When HgSiO₃ in C2/m is calculated with MACE-MPA-0+D3(BJ) (machine-learned potential) (remark: without LO-TO splitting), the maximum zone-center phonon frequency (no LO-TO splitting) is 918 cm⁻¹.
When Pb₃ZrTi₂O₉ in Pm (-0.8% biaxial strain in the (010) plane) is calculated with DFT (PBE), the unit cell dimension a is 6.034 Å, the cell parameter along the b axis is 3.972 Å, the lattice constant c is 9.044 Å, the density is 7.410 g/cc, the mean NN distance is 2.020 Å and the minimum first-shell coordination distance d_min of O is 1.747 Å.
When KFeBr₄ in P4/mmm is calculated with r2SCAN meta-GGA (remark: doubtful), the electron effective mass m* is 2.56 m_0.
We ran DFT (PBEsol) on MnTe in P6₃/mmc (-1% uniaxial strain along [11-20]) (remark: not the ground state) and found that its density is 7.304 g/cc and its avg. transverse strain εT is 0.271 %. Measurements on unstrained MnTe (hexagonal, P63/mmc) find a density of 6 g/cm³ (298 K).
When SnGeSi₄ in P3m1 is calculated with DFT (PBEsol) (remark: doubtful: the gap is so narrow that the bands may be crossed or inverted), the calculated band gap Eg is 0.11 eV.
We ran PW91 on Na3LiBr4 in P-43m (remark: doubtful) and found that its hole eff. mass (directional harmonic avg.) is 1.843 m_0.
When 10H-SiC in P3m1 (+3.6% uniaxial strain along [1-100]) is calculated with PBE+D3(BJ), the calculated band gap Eg is 1.77 eV. In experiments on unstrained SiC (P63mc), the band gap is 3.33 eV (optical).
When BaCdSnH₂ in P3m1 is calculated with DFT (PBEsol) (remark: doubtful: differences from other cells or methods may come from unequal k-meshes, smearings or other settings; without LO-TO splitting), the maximum zone-center phonon frequency (no LO-TO splitting) is 1338 cm⁻¹.
We ran SevenNet-l3i5+D3(BJ) (machine-learned potential) on Al₂TaNbN₄O₂ in P1 (+2% biaxial strain in the (001) plane) and found that its cell volume per atom is 16.7 Å3/atom.
When WTiCN in P3̄m1 (+1.5% biaxial strain in the (0001) plane, other dimensions held) is calculated with r2SCAN meta-GGA, the N(EF) is 0.661 states/eV per atom.
We ran DFT-LDA on ordered Ga₁.₅Al₀.₅O₃ in R3̄ (remark: doubtful: it includes the strain energy of another functional's geometry) and found that its relative energy E_rel (reference: R3 ordering) is 3.586 meV atom⁻¹.
We ran PW91 on ZrAlFe₄ in Pmma (spins ferromagnetic) (remark: doubtful: it includes the strain energy of another functional's geometry) and found that its E_f is -0.26 eV atom⁻¹.
We ran DFT (PBE) on Zn₂SiO₄ phase II (+0.75% biaxial strain in the (001) plane) and found that its cell volume per atom is 11.9 Å3/atom. Experimentally, unstrained Zn2SiO4 (R-3) has a volume of 12.42 Å³/atom (diffraction).
When ordered Sn₀.₅Si₀.₅O₂ in F4̄3m is calculated with SevenNet-0+D3(BJ) (machine-learned potential), the cell volume per atom is 22.7 Å3/atom.
When PtSO in R3m (on the lattice of NiSO) is calculated with rev-vdW-DF2, the calculated lowest direct band-gap energy E_dir is 0.793 eV.
We ran DFT (PBE) on ZnTe in P6222 and found that its cell volume per atom is 26.6 Å3/atom. Measurements on ZnTe (F-43m) find a volume of 28.08 Å³/atom (diffraction).